Q: What does EAM (force field) give for PdFe (R3̄m)?
A: The volume is 13.3 Å3/atom.

Q: What does DFT-PBEsol give for YCu (Pm3̄m) (at 3 gigapascals)?
A: The volume is 19.4 Å3/atom.

Task: estimate the PBE+D3(BJ) result for O3-nickel dioxide.
Answer: volume 10.9 Å3/atom

Q: What does PBE+D2 give for Na2CaNI (P4/mmm) (+1.5% uniaxial strain along [100])?
A: The volume is 22.0 Å3/atom.

Task: estimate the DFT-PBE result for SnGe₂O₆ (C2) (under biaxial strain of +2.4% in the (001) plane).
Answer: volume 16.2 Å3/atom

Q: What does MACE-MPA-0 (machine-learned potential) give for CsAgO (I4/mmm) (started as I-4m2)?
A: The volume is 28.2 Å3/atom.
In experiments on it, the volume is 26.96 Å³/atom (diffraction).

Q: What does SevenNet-0 (machine-learned potential) give for TiTa₂Nb₂N₅ (C2/m) (under biaxial strain of +3% in the (010) plane)?
A: The volume is 11.3 Å3/atom.

Task: estimate the DFT-PBEsol result for pyrite-type rhodium ditelluride.
Answer: volume 22.1 Å3/atom
In the lab, it shows a volume of 22.27 Å³/atom (diffraction).

Task: estimate the DFT-PBE result for In₂GaP₂As (Cm).
Answer: volume 25.5 Å3/atom

Task: estimate the DFT-r2SCAN result for Pb₆S₅Se (P3̄m1).
Answer: volume 27.1 Å3/atom

Task: estimate the DFT-PBE result for LaAu₃GeAl (P2/m).
Answer: volume 20.7 Å3/atom

Task: estimate the DFT-PBEsol result for CoRu (R3̄m) (remark: not the ground state).
Answer: volume 11.9 Å3/atom

Q: What does DFT-PBEsol give for ZrVC₂ (P4/mmm) (under biaxial strain of +1.5% in the (001) plane)?
A: The volume is 11.1 Å3/atom.

Q: What does PET-OMAD-S (machine-learned potential) give for TaTiC₂ (R3̄m) (under uniaxial strain of -2.4% in the [11̄00] direction)?
A: The volume is 10.3 Å3/atom.

Q: What does PET-OMat-S (machine-learned potential) give for CaAl₂HfO₆ (Imm2) (at 6 gigapascals)?
A: The volume is 9.9 Å3/atom.

Q: What does SCAN give for In₂NSb (P4̄m2)?
A: The volume is 23.7 Å3/atom.